{"compound": "cubic TaIrCo4", "space_group": "#216", "method": "mBEEF", "magnetic moment [μB per atom]": 1.2}
{"compound": "TaTiCo6", "space_group": "Pmm2", "method": "r2SCAN meta-GGA", "remark": "doubtful", "theoretical VBM–CBM gap [eV]": 0.0}
{"compound": "trigonal VPbGe", "space_group": "#151", "method": "GGA-PBEsol", "volume per atom [Å³ per atom]": 18}
{"compound": "ε-FeSi-type NiSi", "method": "GGA-PBEsol", "volume per atom [Å³ per atom]": 11, "measured": "NiSi (Pnma): volume 12.15 Å³/atom (diffraction)"}
{"compound": "rhombohedral Pt3Cu4", "space_group": "#160", "method": "EAM (force field)", "remark": "without LO-TO splitting", "highest phonon wavenumber at q = 0 (without LO–TO splitting) [cm-1]": 258}
{"compound": "hexagonal KPuCO5", "space_group": "#194", "method": "GGA-PBEsol", "formation energy per atom [eV per atom]": -2.3}
{"compound": "K2LiGaF6", "space_group": "Fm-3m", "method": "GGA-PBEsol", "bulk elastic modulus [GPa]": 51}
{"compound": "orthorhombic RuPd4PtSi3", "space_group": "#38", "method": "N12", "theoretical VBM–CBM gap [eV]": 0.0}
{"compound": "hexagonal RbInAsH", "space_group": "#186", "method": "MACE-MPA-0+D3(BJ) (machine-learned potential)", "formation energy per atom [eV per atom]": -0.3}
{"compound": "trigonal NiPd3InBi", "space_group": "#156", "method": "SCAN", "near-Fermi-level density of states (DOS, window half-width ≈ 0.2 eV) [states/eV per atom]": 0.581}
{"compound": "hexagonal TiAgGa", "space_group": "#194", "method": "r2SCAN meta-GGA", "formation energy per atom [eV per atom]": -0.2}
{"compound": "CsLiFeS2", "space_group": "Cmme", "system": "spins up-up-down", "method": "TASK", "magnetic moment [μB per atom]": 0.3}